Computed values

r2SCAN+U+rVV10 predicts that Sn₂VO₅ (P2₁/c, No. 14) has an energy above competing phases of 24 meV/atom.
r2SCAN meta-GGA predicts that the (011) surface of Mn(N₂H₄)(SO₄) (Pccn, No. 56) has a surface energy of 0.5 J/m2.
r2SCAN meta-GGA gives LiReO₄ (lithium perrhenate) (C222₁, No. 20) a volume of 25 Å³/atom. Experiment gives LiReO4 (P-1) a volume of 14.47 Å³/atom (diffraction).
r2SCAN meta-GGA predicts that CsCl-type RhZn has an energy of formation of -0.4 eV/atom.
HSE06 hybrid DFT predicts that Sc₂Zr₂O₇ (Amm2, No. 38) has a calculated least direct gap of 5.04 eV and a calculated band gap with spin-orbit coupling of 4.82 eV.
r2SCAN+U gives Cu₂Co₃O₄ (Pca2₁, No. 29) a net moment of 0.0 μB/atom.
r2SCAN meta-GGA gives the (110) surface of Pt3Ge2 (Cmcm) a surface energy of 1.0 J/m2.
r2SCAN meta-GGA predicts that Fe₄Co₃Ni (P2/m, No. 10) has an energy of formation of -0.2 eV/atom.
r2SCAN meta-GGA gives SrZnTe₂ (Cc, No. 9) an energy of formation of -1.3 eV/atom.
r2SCAN meta-GGA predicts that Ra₆Bi₂O₁₁ (P1, No. 1) has a density of 8.27 g/cm³, an energy above competing phases of -9 meV/atom and a cohesive energy of 4.49 eV/atom.
a study of an altermagnet's splitting in HSE06 (with r2SCAN+U's k-mesh correction) gives ε-iron oxyhydroxide (Pmn2₁, No. 31) (remark: from a coarse k-mesh) a mean altermagnetic splitting in HSE06 of 0.096 eV.
r2SCAN meta-GGA gives Sc2RhIr11Sn2B2 (P4mm) a bulk modulus of 269 GPa.